Computed values

| crystal | symmetry | system | functional | remark | result | measured |
|---|---|---|---|---|---|---|
| ordered Sn0.25Ge0.75 | I-42d | - | PBEsol | - | electronic density of states near the Fermi level (within about 0.2 eV) 0.028 states/eV per atom | - |
| Sr2ZrAu3Sb4 | P-4m2 | - | PBEsol | - | ρ 8.771 g/cm3; mean nearest-neighbour (NN) spacing 2.904 Å; unit-cell parameter a 4.537 Å; c-axis lattice parameter 12.36 Å; first-shell ⟨d⟩ at the Au site 2.844 Å | - |
| ZnNiCo2Sc4 | R-3m | uniaxial strain ε = +3% along [1-100] | WC | - | electronic density of states near the Fermi level (within about 0.2 eV) 0.722 states/eV per atom | - |
| Ir2MoMg | P4/mmm | - | HSE06 | - | computed band gap 0.00 eV | - |
| NiPtF6 | R-3 | - | r²SCAN | - | harmonic mean of the directional hole effective masses 4.419 mₑ; Hill-averaged shear modulus G_H 32.32 GPa; Young's modulus E in the Hill approximation 79.85 GPa; largest on-site spin moment 1.735 μ_B; polycrystalline Poisson's ratio ν (Hill average) 0.235; longitudinal wave speed c_L in a polycrystal 3.813 km/s | - |
| C4H6N4O3Se2 | P-1 | -0.8% biaxial strain in the (100) plane | r²SCAN+D3(BJ)-ATM | - | average volume per atom 11.1 Å³ per atom | - |
| CuIrCoTi | P4222 | - | N12 | doubtful: it includes the strain energy of another functional's geometry | formation energy from the elements -0.29 eV atom⁻¹ | - |
| Pb3BiPu4 | Pm-3m | - | HSE06 | not the ground state | computed band gap 0.00 eV | - |
| PtS2Cl6 | P-1 | 4 GPa | HSE06+D3(BJ) | - | electron effective mass 0.67 mₑ | - |
| β-tin monosulfide | - | +2% equibiaxial strain in (010) | LMBJ | - | harmonic mean of the directional hole effective masses 0.185 mₑ | unstrained SnS (orthorhombic, Pnma): hole mass = 0.95 m_e (density-of-states) |
| Al2GaN3 | Amm2 | - | r²SCAN | - | computed direct gap E_g,dir 2.881 eV | Al2GaN3 (alloy, P63mc): band gap = 4.87 eV (film, optical transmittance and reflectance) |
| cubic double perovskite strontium aluminum tantalate | - | uniaxial strain ε = +1% along [110] | r²SCAN | - | average volume per atom 11.9 Å³ per atom | - |
| BiTi2As | R-3m | - | HSE06 | - | Debye temperature from elastic constants 318.5 K | - |
| β-oxygen | - | +2% equibiaxial strain in (0001) | r²SCAN+D3(BJ) | - | electron effective mass 2.95 mₑ | - |
| RbLi2BrCl2 | Immm | - | TASK | - | electron effective mass 0.46 mₑ | - |
| BiSc3N | Pm-3m | - | LDA+SOC | - | computed band gap 0.00 eV | - |
| MgHgSeTe | Pmm2 | - | PBEsol | - | average volume per atom 30.6 Å³ per atom | - |
| NbFe2Co8 | C2/m | +5.4% shear strain between [010] and [100] | PBEsol+DMFT | - | computed band gap 0.00 eV | - |
| CoAlNbTi3 | Amm2 | - | r²SCAN | - | ρ 5.674 g/cm3; mean nearest-neighbour (NN) spacing 2.682 Å; unit-cell parameter a 6.180 Å; b 4.528 Å; c-axis lattice parameter 13.49 Å; first-shell ⟨d⟩ at the Nb site 2.838 Å | - |
| In6AuNiPd4 | I4/mmm | - | PBEsol | - | formation energy from the elements -0.37 eV atom⁻¹ | - |
| NbGaCN | P-6m2 | in the unit cell of ScNbCN | TPSS | - | electronic density of states near the Fermi level (within about 0.2 eV) 0.572 states/eV per atom | - |
| VTe2 | P63mc | +2.25% biaxial strain in the (0001) plane | rev-vdW-DF2 | doubtful: the average over energy may be far from the value at the Fermi level itself, and can even change the other way | electronic density of states near the Fermi level (within about 0.2 eV) 0.794 states/eV per atom | - |
| Co7Zr | P-6m2 | in the unit cell of TiCo7 | MACE-MPA-0 (machine-learned potential) | - | Hill-averaged shear modulus G_H 74.31 GPa; Young's modulus E in the Hill approximation 203.5 GPa; c11 354.6 GPa; c12 230.8 GPa; c13 177.6 GPa; c33 452.9 GPa | - |
| TaPt2S6 | C2/m | - | r²SCAN+rVV10 | doubtful: it includes the strain energy of another functional's geometry | formation energy from the elements -0.65 eV atom⁻¹ | - |